DFT results

With PBE+D3(BJ), we obtain for WVS2Se2 (P-6m2) (-1% uniaxial strain along [1-100]) a density of states within about 0.2 eV of the Fermi energy of 0.425 states/eV per atom, a spin polarisation near the Fermi level of -41.35 %, a maximum atom-resolved spin moment of 0.665 μ_B, a strain energy of 1.095 meV per atom and an applied uniaxial stress (σ > 0 for tension) of -1.929 GPa.
With vdW-DF-cx, we obtain for ScB<sub>3</sub>Sb<sub>4</sub> (Imm2) (under an applied pressure of 3 GPa) a density of states within about 0.2 eV of the Fermi energy of 0.528 states/eV per atom.
Calculations on Pt<sub>2</sub>Ni<sub>3</sub> (I4/mmm) with r²SCAN yield a density of states within about 0.2 eV of the Fermi energy of 1.133 states/eV per atom, a spin polarisation near the Fermi level of -67.57 % and a maximum atom-resolved spin moment of 0.828 μ_B.
Calculations on NaTl-type LiZn (Fd-3m) with DFT-LDA yield a density of states within about 0.2 eV of the Fermi energy of 0.291 states/eV per atom and a Fermi velocity averaged over the Fermi surface of 10.50 10⁵ m/s.
Calculations on LiSc<sub>2</sub>Ga<sub>2</sub> (P4/mbm) (biaxial ε<sub>∥</sub> = -2.4%, (100) plane) with WC yield a density of states within about 0.2 eV of the Fermi energy of 0.779 states/eV per atom.
With GGA-PBE, we obtain for Ca<sub>2</sub>PdO<sub>2</sub>Cl<sub>2</sub> (I4/mmm) (using the Ca<sub>2</sub>CuO<sub>2</sub>Cl<sub>2</sub> cell parameters) (remark: doubtful) a density of states within about 0.2 eV of the Fermi energy of 0.240 states/eV per atom.
With LAK, we obtain for Ge6SiC3 (R3m) a density of states within about 0.2 eV of the Fermi energy of 0.264 states/eV per atom.
With rSCAN, we obtain for AuLi3 (P4/mmm) (remark: doubtful) a density of states within about 0.2 eV of the Fermi energy of 0.312 states/eV per atom and a Fermi velocity averaged over the Fermi surface of 8.956 10⁵ m/s.
With r²SCAN, we obtain for Ag<sub>3</sub>Zn<sub>3</sub>CdSn (Pmm2) (biaxial ε<sub>∥</sub> = +1.6%, (100) plane) (remark: doubtful: the k-mesh, or the interpolation on it, may be too coarse) a density of states within about 0.2 eV of the Fermi energy of 0.265 states/eV per atom.
With GGA-PBEsol, we obtain for RuRhCo<sub>2</sub> (Cm) (biaxial ε<sub>∥</sub> = +2%, (010) plane) a density of states within about 0.2 eV of the Fermi energy of 1.346 states/eV per atom, a Fermi velocity averaged over the Fermi surface of 2.672 10⁵ m/s, a spin polarisation near the Fermi level of -1.64 % and a maximum atom-resolved spin moment of 1.497 μ_B.
Calculations on CsCl-type RuSi (-4.5% strain applied along the [001] axis) with RPBE (remark: doubtful) yield a density of states within about 0.2 eV of the Fermi energy of 0.132 states/eV per atom.
With r²SCAN, we obtain for HfTaCN (R3m) a density of states within about 0.2 eV of the Fermi energy of 0.286 states/eV per atom and a Fermi velocity averaged over the Fermi surface of 7.803 10⁵ m/s.
With GGA-PBE, we obtain for a sheet of HfNbS4 (+2.4% uniaxial strain along a shortest lattice vector, other dimensions held) a density of states within about 0.2 eV of the Fermi energy of 0.407 states/eV per atom.
With r²SCAN, we obtain for VGe<sub>2</sub>Sb (R3m) (biaxial ε<sub>∥</sub> = +1.6%, (0001) plane) a density of states within about 0.2 eV of the Fermi energy of 0.730 states/eV per atom and a Fermi velocity averaged over the Fermi surface of 2.502 10⁵ m/s.
With revTPSS, we obtain for Si<sub>5</sub>C<sub>4</sub>Ge (R3m) (remark: doubtful) a density of states within about 0.2 eV of the Fermi energy of 0.122 states/eV per atom.
With GGA-PBEsol, we obtain for ZrN (P6<sub>3</sub>/mmc) (+1.5% strain applied along the [11-20] axis) a density of states within about 0.2 eV of the Fermi energy of 0.254 states/eV per atom.
Calculations on Si<sub>3</sub>CSn<sub>2</sub> (P3m1) (biaxial ε<sub>∥</sub> = +3%, (0001) plane) with GGA-PBEsol yield a density of states within about 0.2 eV of the Fermi energy of 0.119 states/eV per atom, a strain energy of 17.97 meV per atom and an avg. in-plane stress (+ = tension) of 4.635 GPa.
With GGA-PBEsol, we obtain for Si<sub>3</sub>C (Pmn2<sub>1</sub>) a density of states within about 0.2 eV of the Fermi energy of 0.145 states/eV per atom.
In experiments on CrN (Fm-3m), the ordered moment is 2.4 μB (for Cr, in the orthorhombic phase below the Néel point, by neutron diffraction) and the Young's modulus is 400 GPa (298 K). With DFT-LDA, we obtain for rocksalt CrN (Fm-3m) (remark: not the ground state) a density of states within about 0.2 eV of the Fermi energy of 0.963 states/eV per atom, a Fermi velocity averaged over the Fermi surface of 3.027 10⁵ m/s, a spin polarisation near the Fermi level of 28.50 %, a maximum atom-resolved spin moment of 1.352 μ_B, a Hill-averaged shear modulus G<sub>H</sub> of 112.3 GPa and an E<sub>Hill</sub> of 302.2 GPa.
Calculations on BaFe2P2 (I4/mmm) with r²SCAN yield a density of states within about 0.2 eV of the Fermi energy of 0.486 states/eV per atom.
With GGA-PBE, we obtain for SnSi<sub>3</sub> (P3m1) (using the GeSi<sub>3</sub> cell parameters) a density of states within about 0.2 eV of the Fermi energy of 0.103 states/eV per atom.
Calculations on Pd<sub>4</sub>Se (P-42<sub>1</sub>c) (biaxial ε<sub>∥</sub> = -0.5%, (001) plane) with GGA-PBE yield a density of states within about 0.2 eV of the Fermi energy of 0.472 states/eV per atom.
With GGA-PBE, we obtain for Pd<sub>4</sub>GeSi<sub>3</sub> (R3) a density of states within about 0.2 eV of the Fermi energy of 0.289 states/eV per atom.
With GGA-PBE, we obtain for MnRuNiGe (F-43m) (using the MnCoNiGe cell parameters) a density of states within about 0.2 eV of the Fermi energy of 0.711 states/eV per atom, a Fermi velocity averaged over the Fermi surface of 3.002 10⁵ m/s, a spin polarisation near the Fermi level of -32.75 % and a maximum atom-resolved spin moment of 3.116 μ_B.